First-principles data

Tl₂AgRhH₆ (space group P3̄m1, no. 164)
functional: LAK
volume: 15.5 Å³ per atom

HfZrCu₂ (space group P4mm, no. 99)
functional: r2SCAN
volume: 17.0 Å³ per atom

Au2HgSiTe4 (space group I-42m)
functional: HSE06
volume: 30.9 Å³ per atom

hafnium indium carbide (space group R3m, no. 160)
functional: PBEsol
volume: 17.2 Å³ per atom

SnGe₇Si₄ (space group P1, no. 1), (001) biaxial strain, ε = -0.8%
functional: HISS+SOC
volume: 22.1 Å³ per atom

NbCo₃Al₂ (space group P4/mmm, no. 123), at 20 GPa
functional: HSE06
volume: 11.0 Å³ per atom

CoNi₂Ga₃ (space group P4/mmm, no. 123), at 2 GPa
functional: OFR2
volume: 11.5 Å³ per atom

RbAg2RhF6 (space group R-3), -0.8% biaxial strain in the (11-20) plane
functional: SevenNet-l3i5 (machine-learned potential)
volume: 17.4 Å³ per atom

Sc₂O₂ClBr (space group Pmm2, no. 25)
functional: MACE-MPA-0+D3(BJ) (machine-learned potential)
volume: 19.3 Å³ per atom

AgIn₅S₈ (space group P4̄2m, no. 111)
functional: r2SCAN
volume: 25.9 Å³ per atom

tantalum disilicide (space group Cmcm, no. 63)
functional: MS0
volume: 14.8 Å³ per atom
observed: TaSi2 (P6422): volume 14.47 Å³/atom (diffraction)

NaBrF2 (space group P63/mmc)
functional: r2SCAN
volume: 18.1 Å³ per atom

Pb₃ZnSnTe₅ (space group R3m, no. 160)
functional: PBEsol
volume: 30.6 Å³ per atom

Sc6Ag4AlIn (space group I4/mmm)
functional: PBEsol
volume: 19.7 Å³ per atom

cubic trisodium antimonide
functional: PBEsol
volume: 25.9 Å³ per atom
observed: Na3Sb (P63/mmc): volume 29.48 Å³/atom (diffraction)

Li₂YAlO₄ (space group I4̄2m, no. 121)
functional: r2SCAN
volume: 10.2 Å³ per atom

Cs₂KInBr₂Cl₂ (space group P2/m, no. 10)
functional: r2SCAN
volume: 39.8 Å³ per atom

AuCrS2 (space group R-3m), -2% biaxial strain in the (10-10) plane
functional: PBEsol
volume: 18.0 Å³ per atom
observed: unstrained AuCrS2 (R3m): volume 18.78 Å³/atom (diffraction)

K2TiWN4 (space group I-4)
functional: MACE-MPA-0 (machine-learned potential)
volume: 18.0 Å³ per atom

Rb₂KTlCl₄ (space group P2/m, no. 10)
functional: MACE-MPA-0 (machine-learned potential)
volume: 35.6 Å³ per atom

TiPtZn (space group P4/nmm, no. 129)
functional: HISS
volume: 15.6 Å³ per atom

Sc₂ZnSnO₆ (space group R3, no. 146)
functional: rigid-ion Morse (force field)
volume: 11.5 Å³ per atom

Bi₅SbWO₁₂ (space group P1, no. 1), (010) biaxial strain, ε = +4.5%
functional: PBEsol
volume: 15.9 Å³ per atom

epsilon-Bi2O3 (space group Pccn), +1.5% biaxial strain in the (100) plane
functional: PBEsol
volume: 17.8 Å³ per atom
observed: unstrained Bi2O3 (Pccn): volume 17.62 Å³/atom (293 K, diffraction)